Simulation summary

At the r²SCAN level, CdZn$_{2}$S$_{3}$ (space group P6$_{3}$mc) shows a volume per atom of 21 Å³ per atom. At the LDA level, AgZn (space group P4/mmm) shows a volume per atom of 15 Å³ per atom. In experiments on AgZn (Pm-3m), the volume is 15.72 Å³/atom (diffraction). At the PBEsol level, TiTaW2Co12 (space group Amm2) shows a volume per atom of 11 Å³ per atom. At the rev-vdW-DF2 level, Nb$_{2}$WMoSe$_{8}$ (space group Imm2) shows a volume per atom of 21 Å³ per atom. At the PBEsol level, ScIn2GaO6 (space group R3) (+0.75% biaxial strain in the (0001) plane) shows a volume per atom of 12 Å³ per atom. According to r²SCAN, TaNbAsP (space group Pmm2) (-0.75% biaxial strain in the (001) plane) has a volume per atom of 17 Å³ per atom. At the r²SCAN level, hafnium mononitride (space group P6$_{3}$/mmc) (+0.8% uniaxial strain along [0001]) shows a volume per atom of 12 Å³ per atom. In experiments on unstrained HfN (Fm-3m), the volume is 11.53 Å³/atom (diffraction). At the PET-MAD-S 1.6 (machine-learned potential) level, ScHf$_{5}$ (space group P$\bar{6}$2m) (at 4 GPa) shows a volume per atom of 22 Å³ per atom. According to r²SCAN, Ba2HfPbO6 (space group P4/mmm) (-2.4% uniaxial strain along [001]) has a volume per atom of 15 Å³ per atom. At the PBE level, orthorhombic cesium lead tribromide (-2.4% biaxial strain in the (001) plane) shows a volume per atom of 39 Å³ per atom. As measured, unstrained CsPbBr3 (Pnma) has a volume of 39.66 Å³/atom (293 K, diffraction). At the optB88-vdW level, cubic perovskite PTO shows a volume per atom of 12 Å³ per atom. When PbTiO3 (P4mm) is measured, the volume is 12.63 Å³/atom (diffraction). According to PBEsol, TlNb$_{4}$O$_{5}$F (space group P4/mmm) has a volume per atom of 13 Å³ per atom. At the PBEsol level, LaThW$_{2}$B$_{8}$ (space group Amm2) (-0.75% biaxial strain in the (001) plane) shows a volume per atom of 11 Å³ per atom. According to SCAN, ordered Sn$_{0.2}$Ge$_{0.8}$ (space group R3m) has a volume per atom of 25 Å³ per atom. At the r²SCAN level, Ta$_{3}$V$_{3}$B$_{8}$ (space group Cm) (-2.4% biaxial strain in the (001) plane) shows a volume per atom of 9 Å³ per atom. According to PBEsol, orthorhombic perovskite BTO has a volume per atom of 13 Å³ per atom. In the lab, it shows a volume of 12.85 Å³/atom (diffraction). At the PBEsol level, ordered Ge$_{1.5}$Si$_{1.5}$N$_{4}$ (space group R3) shows a volume per atom of 11 Å³ per atom. According to LDA, Bi2Sb4Se2Te7 (space group C2/m) (+2.4% uniaxial strain along [010]) has a volume per atom of 31 Å³ per atom. According to PBE, KLiTa$_{2}$O$_{6}$ (space group Cmmm) has a volume per atom of 13 Å³ per atom. At the PET-OMAD-S (machine-learned potential) level, Sn5SbAs6 (space group Cm) shows a volume per atom of 25 Å³ per atom. According to PW91, Zr4PtZn (space group C2/m) has a volume per atom of 20 Å³ per atom. According to SevenNet-l3i5 (machine-learned potential), B2 ScRu (+3% uniaxial strain along [110]) has a volume per atom of 17 Å³ per atom. In experiments on unstrained ScRu (Pm-3m), the volume is 16.43 Å³/atom (diffraction). At the PBE level, CuCd2GaS4 (space group I-42m) (-2.4% biaxial strain in the (100) plane) shows a volume per atom of 22 Å³ per atom. At the PET-OMat-S (machine-learned potential) level, RuCoPtSi6 (space group P3m1) shows a volume per atom of 15 Å³ per atom. According to PBEsol, SrPbTi$_{2}$O$_{6}$ (space group Fm$\bar{3}$m) has a volume per atom of 12 Å³ per atom. According to PBE, YGaAl$_{2}$N$_{4}$ (space group P3m1) has a volume per atom of 13 Å³ per atom. At the rigid-ion Morse (force field) level, ordered Mg$_{0.25}$Zn$_{0.75}$O (space group P3m1) (+2.4% biaxial strain in the (0001) plane) shows a volume per atom of 12 Å³ per atom. At the PET-OMat-S (machine-learned potential) level, SnFCl (space group P4/nmm) shows a volume per atom of 20 Å³ per atom. Measurements on SnFCl (Pnma) find a volume of 22.59 Å³/atom (diffraction). According to r²SCAN, cubic AlBiO$_{3}$ has a volume per atom of 11 Å³ per atom. According to PBE, Tb$_{10}$Mn$_{6}$In$_{3}$Al (space group R3) has a volume per atom of 24 Å³ per atom. At the PBEsol level, Na$_{2}$MnO$_{3}$ (space group C2/m) (remark: not the ground state) shows a volume per atom of 10 Å³ per atom. At the PET-MAD-S 1.6 (machine-learned potential) level, rhombohedral germanium monoselenide shows a volume per atom of 24 Å³ per atom. Experimentally, GeSe (Pnma) has a volume of 22.57 Å³/atom (diffraction).